DFT results

When orthorhombic Si2GeSn (space group Pmm2) is calculated with PBEsol, the volume is 23.8 Å³ per atom.

We ran WC on trigonal Mn2NiPt9 (space group P-3m1) and found that its density of states within about 0.4 eV of the Fermi level is 1.090 states/eV per atom, its spin polarisation near the Fermi level is 2.27 % and its largest spin moment on one atom is 3.683 μB.

When BaSr2HfSn2O9 (space group P3m1) is calculated with MACE-MPA-0 (machine-learned potential), the lowest optical phonon at the zone centre (negative if imaginary) is -115.6 cm⁻¹.

We ran r2SCAN+SOC on orthorhombic Ba2Zn4Bi3P (space group C222) (biaxially strained by +3% in the (001) plane, cell otherwise fixed) and found that its mean in-plane stress, positive in tension is 2.784 GPa.

When trigonal Rh2CuAl3 (space group P-3m1) is calculated with PET-OMat-S (machine-learned potential) (remark: without LO-TO splitting), the top optical phonon is 308 cm⁻¹.

When tetragonal TaWRu3Co3 (space group P4mm) is calculated with r2SCAN, the energy of formation is -0.01 eV per atom.

We ran evGW@r2SCAN on Cs2SnBrI3 (space group Immm) and found that its calculated band gap is 2.22 eV.

We ran r2SCAN+rVV10 on TaCoNiCu (space group Pmmm) and found that its density of states within about 0.2 eV of the Fermi level is 1.201 states/eV per atom and its mean Fermi velocity is 2.022 10⁵ m/s.

We ran LDA on Pb2Bi2STe4 (space group R3m) and found that its mean electron mass is 0.18 electron masses.

When tetragonal MgCd4Se5 (space group I-4) is calculated with HSE06 (remark: doubtful: it includes the strain energy of another functional's geometry), the energy of formation is -0.89 eV per atom.

We ran rev-vdW-DF2 on rock-salt barium telluride (space group Fm-3m) ((110) biaxial strain, ε = +3%) and found that its energy relative to the unstrained cell is 13.12 meV/atom and its mean in-plane stress, positive in tension is 1.592 GPa.

When orthorhombic magnesium orthosilicate (space group Cmc2_1) (pressurized to 10 GPa) is calculated with r2SCAN, the static permittivity is 12.5. Measurements on Mg2SiO4 (forsterite, orthorhombic, Pnma) at ambient pressure find a static permittivity of 6.2.

When tetragonal Si7C (space group P-4m2) ((110) biaxial strain, ε = -2.4%) is calculated with LDA, the density of states within about 0.2 eV of the Fermi level is 0.064 states/eV per atom, the energy relative to the unstrained cell is 12.71 meV/atom and the mean in-plane stress, positive in tension is -5.063 GPa.

When orthorhombic LaAuOS (space group Cmme) is calculated with evGW0@PBEsol, the calculated smallest direct gap is 1.554 eV.

We ran r2SCAN on monoclinic Ba4As2ClBr (space group P2/m) (constrained to the Sr4As2ClBr lattice) and found that its calculated band gap is 0.94 eV.

When Ge2Te5 (space group C2/m) is calculated with WC (remark: doubtful: it includes the strain energy of another functional's geometry), the energy of formation is 0.03 eV per atom.

When SrMg2As2 (space group I4/mmm) is calculated with PBEsol (remark: doubtful: the gap is so narrow that the bands may be inverted), the hole mass (harmonic mean over directions) is 0.384 m_e.

When trigonal CdHgZn2S4 (space group P3m1) is calculated with TM, the mean electron mass is 0.13 electron masses.

We ran HISS on tetragonal LaYSn2 (space group P4/mmm) and found that its lowest optical phonon at the zone centre (negative if imaginary) is 48.08 cm⁻¹.

When Au4Li (space group I4/mmm) is calculated with PET-OMat-S (machine-learned potential), the elastic constant C44 is 22.95 GPa, the Poisson's ratio (Hill average) is 0.410, the longitudinal speed of sound in a polycrystal is 2.672 km/s, the transverse speed of sound in a polycrystal is 1.045 km/s and the elastic Debye temperature is 137.4 K.

When cubic BaSrAlNbO6 (space group F-43m) is calculated with r2SCAN, the calculated band gap is 3.46 eV.

When rhombohedral BZO (space group R-3c) is calculated with LDA, the volume is 14.3 Å³ per atom. Experiment gives BaZrO3 (Pm-3m) a volume of 14.73 Å³/atom (diffraction).

We ran HSE06 on triclinic Ga2Al2TeS3Se2 (space group P1) and found that its lattice constant a is 6.680 Å, its lattice constant b is 6.715 Å, its lattice constant c is 6.874 Å, its density is 3.777 g/cm³ and its mean distance to the nearest neighbour is 2.297 Å.

We ran LDA on trigonal Nb3Se2Te4 (space group P3m1) and found that its energy of formation is -0.57 eV per atom.

When cubic Al8AsN7 (space group F-43m) is calculated with PET-OMat-S (machine-learned potential), the bulk modulus is 160 GPa.

We ran WC on cubic Hf3Bi (space group Pm-3n) and found that its density of states within about 0.2 eV of the Fermi level is 1.236 states/eV per atom.

When Ag3InSnBi (space group R3) is calculated with HSE06, the energy of formation is 0.07 eV per atom.

When Lu2Y2GaN5 (space group R-3m) is calculated with LDA, the calculated smallest direct gap is 1.009 eV.

We ran LDA on Sr2TeI2 (space group P-3m1) (+2% biaxial strain in the (0001) plane, other dimensions held) (remark: without LO-TO splitting) and found that its top optical phonon is 148 cm⁻¹.

We ran PET-MAD-S 1.6 (machine-learned potential) on CsCl-type iron monosilicide and found that its volume is 10.1 Å³ per atom.

When tetragonal Al3W2V (space group P4/mmm) (constrained to the Ta3W2V lattice) is calculated with HSE06, the calculated band gap is 0.00 eV.

When tetragonal MoSiSb (space group P4/nmm) is calculated with r2SCAN, the resistivity times mean free path, ρλ (along c) is 25.05 10⁻¹⁶ Ω m².